DFT results

ZrFeZn5 in P4/mmm; r²SCAN; calculated energy gap 0.00 eV
Ag5Si in Amm2, under uniaxial strain of +1% in the [100] direction; r²SCAN; maximum distance from Si to its first-shell neighbors 2.892 Å; strain averaged over the two transverse directions -0.360 %
scheelite-type BaMoO4 in I4_1/a, biaxially strained by +3% in the (001) plane; rSCAN; calculated E_g (direct) 4.529 eV; vs expt.: BaMoO4 (I41/a): optical gap = 4.43 eV (at an unstated temperature, by optical absorption, on a single crystal)
Y2ScGaN4 in Cmmm, on the lattice of Y2ScInN4; GGA-PBEsol; calculated E_g (direct) 0.498 eV
CoNi4Sr in P-6m2; PBEsol+DMFT; long-time d-shell moment in the paramagnet (maximum over sites) 1.479 Bohr magnetons; largest instantaneous d-shell magnetic moment 1.766 Bohr magnetons; mass enhancement m*/m 3.360
Y2Zr2Rh3 in R-3m, +1% biaxial strain in the (0001) plane; GGA-PBEsol; calculated energy gap 0.00 eV
Rb2AgLuF6 in Fm-3m; r²SCAN; optical transition energy (median) 13.97 eV
CuNi2Sn in Pmmn; WC; DOS near E_F (about ±0.2 eV) 0.525 states/eV per atom
AsFeTi in P-62m; OFR2; cell volume per atom 13.2 A^3/atom
Al2Co3Cu in P3m1, at 3 GPa; r²SCAN (remark: doubtful); cell volume per atom 11.9 A^3/atom
AgIr2Rh3 in P3m1; r²SCAN; heat of formation 0.13 eV per atom
Co2Cu5Ni5 in C2/m, biaxially strained by +0.75% in the (001) plane; PET-OMat-S (machine-learned potential); cell volume per atom 11.2 A^3/atom